PBE gives Li2Al2SiGe3O12 [P1] (+1.6% uniaxial strain along [100]) a longest center-to-vertex distance in the Ge coordination polyhedron of 1.794 Å and a mean lateral strain ε_lat of -0.465 %.
LDA predicts that gray selenium (Se) (at a pressure of 1.5 GPa) (remark: doubtful: it includes the strain energy of another functional's geometry) has an enthalpy with the P3121 phase taken as zero of 0.03 meV/atom.
PBEsol predicts that Pt2Mo-type VNi2 [Immm] has a longest center-to-vertex distance in the V coordination polyhedron of 2.498 Å.
PBEsol gives tetragonal ZrO2 (uniaxial strain ∥ [110]: +3.6%, transverse dimensions constant) a mean distance to the closest neighbouring atom of 2.090 Å, a shortest bond length from Zr to its first coordination sphere of 2.090 Å and a longest center-to-vertex distance in the Zr coordination polyhedron of 2.090 Å.
PBE predicts that AlGaN2 [P3m1, trigonal] (biaxial ε∥ = +2%, (0001) plane) has a volume per atom of 11.5 Å^3/atom.
PBE+D3(BJ) gives Ba2H3NO6 [P-62m, hexagonal] a me* of 3.76 m0.
PBE+D3(BJ) gives W2Se3Te [P3m1, trigonal] (P3m1 atomic arrangement with 20% mixed pairs) a volume per atom of 20.9 Å^3/atom.
PBE+U predicts that Cr2LaBa3O8 [Amm2, orthorhombic] has a formation enthalpy of -2.92 eV/atom.
LDA gives CuCl2 [Pnnm, orthorhombic] (biaxial ε∥ = -3%, (010) plane) a N(E) within ~0.2 eV of EF of 0.947 states/eV per atom and a maximum local spin moment of 0.000 μB. In the lab, CuCl2 (C2/m) shows an ordered moment of 0.5 μB (for Cu, at 2 K, by neutron diffraction, on a powder).
PBE predicts that Sc2AgNaTe2Se2 [P4/mmm, tetragonal] (applied [110]–[001] shear of +5.4%) has a N(E) within ~0.2 eV of EF of 0.266 states/eV per atom, a strain energy of 4.261 meV/atom and a τ_shear of 1.042 GPa.
PBE predicts that AlLuO3 [R32, rhombohedral] has a computed smallest valence-to-conduction band gap at the same k-point of 4.213 eV.
PBEsol predicts that In2GaAl2P5 [Cm] (+1.5% biaxial strain in the (100) plane) has a unit-cell edge length a of 13.17 Å, a lattice parameter b of 4.032 Å, a c-axis lattice parameter of 9.893 Å, a ρ_calc of 3.726 g/cm³, a mean distance to the closest neighbouring atom of 2.411 Å and a shortest bond length from In to its first coordination sphere of 2.530 Å.
PBEsol gives TaTiO4 [Cmmm, orthorhombic] (at a pressure of 15 GPa) a unit-cell edge length a of 6.501 Å, a lattice parameter b of 6.615 Å, a c-axis lattice parameter of 2.926 Å, a ρ_calc of 7.728 g/cm³, a mean distance to the closest neighbouring atom of 1.948 Å and a mean distance d_avg of the 6 nearest atoms from the Ti site of 1.947 Å.
rev-vdW-DF2 predicts that GaBC [P-6m2, hexagonal] has a N(E) within ~0.2 eV of EF of 0.262 states/eV per atom and an avg. Fermi velocity vF of 7.486 10⁵ m/s.
PET-OMat-S (machine-learned potential) gives W2TaZrSi8 [C222, orthorhombic] a volume per atom of 14.6 Å^3/atom.
PBEsol gives Sn2Ge5Si [I-42m] (-2% biaxial strain in the (001) plane) a strain energy of 7.355 meV/atom and an average in-plane normal stress (+ tensile, − compressive) of -2.327 GPa.
PBEsol predicts that ZrGeO4 [P-4m2, tetragonal] has a volume per atom of 10.5 Å^3/atom. In the lab, ZrGeO4 (I41/a) shows a volume of 10.41 Å³/atom (diffraction).
PBE predicts that Cu2Pt2Co3 [I4/mmm, tetragonal] has a formation enthalpy of -0.05 eV/atom.
SevenNet-l3i5 (machine-learned potential) gives MoTi [Cmmm, orthorhombic] (under uniaxial strain of +0.5% in the [010] direction) a strain energy of 0.166 meV/atom and a uniaxial stress σ (positive in tension) of 0.660 GPa.
LDA predicts that SnSi4Ge5 [I-4, tetragonal] (uniaxial strain ∥ [001]: +1.6%, transverse dimensions constant) has a hole effective mass (harmonic mean over directions) of 0.137 m0, a strain energy of 2.333 meV/atom and a uniaxial stress σ (positive in tension) of 2.139 GPa.
PBE gives Al3NPAs [P3m1, trigonal] (under uniaxial strain of +1.5% in the [0001] direction) a mean lateral strain ε_lat of -0.356 %.
optB88-vdW predicts that 2H graphite (C) (biaxial ε∥ = -0.5%, (0001) plane) has a volume per atom of 8.6 Å^3/atom. Measurements on unstrained C (P63/mmc) find a volume of 8.82 Å³/atom (diffraction).
PBE predicts that VTiO4 [Cmmm, orthorhombic] (under uniaxial strain of -2% in the [010] direction) has a total magnetic moment per atom of 0.17 μB/atom.
PBEsol predicts that Pb3Se2Te [C2/m, monoclinic] (ordered C2/m structure) has a formation enthalpy of -0.47 eV/atom.
PET-OMAD-S+D3(BJ) (machine-learned potential) gives In2GaN3 [Cmc21] a volume per atom of 13.7 Å^3/atom.
PBEsol gives ilmenite-type MgSnO3 [R-3] (at 2.5 GPa) a computed band gap Eg of 2.80 eV. As measured, MgSnO3 (phase not stated) has an optical gap of 3.38 eV (film, direct allowed, spray-deposited from 1:1 Mg:Sn solution, annealed at 500 C, Tauc plot).
WC predicts that NaCl-type SnSb has a computed band gap Eg of 0.00 eV. Experimentally, SnSb (phase not stated) has a band gap of 0 eV (a metal, no gap).
EAM (force field) predicts that Al3Cu [Pm-3m, cubic] has a frequency of the lowest Γ-point optical mode (negative values denote imaginary frequencies) of 161.0 cm⁻¹.
PBEsol predicts that a 2D form of CdCl2 has a VBM depth below vacuum of 7.90 eV.
SCAN predicts that Ti3HfSi8 [Pmm2, orthorhombic] (remark: doubtful: it includes the strain energy of another functional's geometry) has a formation enthalpy of -0.52 eV/atom.
PET-OMat-S (machine-learned potential) predicts that Mg2SbBr [R-3m, rhombohedral] has a formation enthalpy of -0.68 eV/atom.
PBE gives SnGeSi2O8 [Pm, monoclinic] (remark: doubtful: it includes the strain energy of another functional's geometry) a formation enthalpy of -1.88 eV/atom.